Calculated properties

Rb2PbCd2S4 [C2/m]; HSE06 hybrid DFT; lowest zone-center optical phonon frequency (negative if imaginary) 22.64 cm⁻¹
trigonal HfSiCSn [P3m1]; optB88-vdW (remark: doubtful: it includes the strain energy of another functional's geometry); formation energy 0.51 eV atom⁻¹
rhombohedral LaFeCo2 [R-3m]; optPBE-vdW; net magnetic moment μ 0.88 μ_B/atom
monoclinic Ba2CrSbO6 [C2/m], constrained to the Sr2CrSbO6 lattice; r2SCAN meta-GGA (remark: without LO-TO splitting); highest optical phonon frequency at Γ 827 cm⁻¹
trigonal PdAg2Br6 [P-31m]; WC; calculated band-gap energy 0.00 eV
rhombohedral CsLuTe2 [R-3m]; DFT (PBEsol); hole effective mass (harmonic mean over directions) 0.290 m_e; isotropic shear modulus μ (Hill approximation) 18.33 GPa; VRH-averaged elastic modulus E 45.82 GPa; elastic stiffness constant C11 53.72 GPa; elastic stiffness constant C12 14.77 GPa
SrYAgSe3 [Cmcm]; DFT (PBEsol); atomic volume 24.7 Å³ per atom
rhombohedral silver aluminum disulfide (AgAlS2) [R-3m]; GLLB-SC; calculated lowest direct band-gap energy E_dir 3.362 eV [experimental value: AgAlS2 (chalcopyrite, I-42d): band gap = 3.13 eV]
Sr2CdPSb [Cmc21]; PET-OMat-S (machine-learned potential); atomic volume 30.9 Å³ per atom
cubic LiPbSb [F-43m]; vdW-DF3-opt2 (remark: doubtful: the cell is unstable against strain in DFT); elastic stiffness constant C11 36.01 GPa; elastic stiffness constant C12 29.53 GPa; elastic stiffness constant C44 -7.85 GPa
trigonal AuCuGa [P3m1]; DFT (PBEsol); calculated band-gap energy 0.00 eV
orthorhombic Sc3GaN4 [Cmmm], -1% (010) biaxial strain; r2SCAN meta-GGA; calculated lowest direct band-gap energy E_dir 0.892 eV
chalcopyrite CuBSe2; HSE06 hybrid DFT; calculated lowest direct band-gap energy E_dir 2.414 eV
orthorhombic CdSiAsP [I212121]; SOGGA; calculated band-gap energy 1.07 eV
cubic PdCuSc2 [Fm-3m], constrained to the PdCuAl2 lattice; HSE06 hybrid DFT; average DOS within approximately ±0.2 eV of the Fermi level 0.414 states/eV per atom; mean Fermi velocity ⟨v_F⟩ 7.552 10⁵ m/s
BeZn3S3Se [R3m]; DD-RSH-CAM; calculated lowest direct band-gap energy E_dir 4.066 eV
monoclinic RhClIBr [C2]; HSE06+D3; calculated band-gap energy 2.37 eV
trigonal ReWS3Se [P3m1]; r2SCAN+D3(BJ); mass density 8.249 g/cm3; average nearest-neighbour interatomic distance 2.415 angstrom; a-axis length 3.169 angstrom; c 12.62 angstrom; mean distance between the rhenium site and the 6 closest atoms 2.459 angstrom
Heusler ScPd2Sn [Fm-3m], +3% uniaxial strain along [001], other dimensions held; PBEsol+SOC; calculated band-gap energy 0.00 eV [experimental value: unstrained ScPd2Sn (Fm-3m): band gap = 0 eV (a metal, no gap)]
cubic Ba2MnTeO6 [Fm-3m], +1.5% (001) biaxial strain; TM (remark: not the ground state); net magnetic moment μ 0.50 μ_B/atom
orthorhombic PtSi2 [Cmce]; r2SCAN meta-GGA; mass density 8.989 g/cm3; average nearest-neighbour interatomic distance 2.438 angstrom; a-axis length 11.14 angstrom; b 5.779 angstrom; c 5.770 angstrom; mean distance between the platinum site and the 9 closest atoms 2.567 angstrom
monoclinic CdZn3W4O16 [P2]; HSE06 hybrid DFT; calculated lowest direct band-gap energy E_dir 4.472 eV
orthorhombic Fe2BiSbO8 [Immm], [100] axis strained by +2.4%, remaining dimensions unchanged; SevenNet-0 (machine-learned potential); strain energy 6.549 meV/atom; uniaxial stress (tension positive) 7.049 GPa
monoclinic Na2Sc2S3Te [C2], constrained to the Na2Al2S3Te lattice; DFT-LDA; calculated band-gap energy 2.29 eV
Be4TeS3 [Pm]; rVV10; calculated band-gap energy 1.73 eV
cubic NiGaSn [F-43m]; r2SCAN meta-GGA; formation energy -0.25 eV atom⁻¹
orthorhombic Pb5Se3Te2 [Immm], at p = 4 GPa; GFN1-xTB (tight binding); lowest zone-center optical phonon frequency (negative if imaginary) -49.83 cm⁻¹
rhombohedral zinc(II) selenide (ZnSe) [R3m]; HSE06 hybrid DFT; atomic volume 23.2 Å³ per atom [experimental value: ZnSe (F-43m): volume = 22.76 Å³/atom (diffraction)]
wurtzite magnesium telluride; PET-OMAD-S (machine-learned potential); Debye temperature from elastic constants 181.0 K
Cu7Al [P-6m2]; HSE06 hybrid DFT (remark: doubtful: it includes the strain energy of another functional's geometry); formation energy -0.08 eV atom⁻¹
L10 VPt, +1% (001) biaxial strain; LAK; atomic volume 14.6 Å³ per atom [experimental value: unstrained VPt (P4/mmm): volume = 14.08 Å³/atom (diffraction)]
Ba3SSe2 [P-3m1]; PET-MAD-S 1.6 (machine-learned potential) (remark: without LO-TO splitting); highest optical phonon frequency at Γ 213 cm⁻¹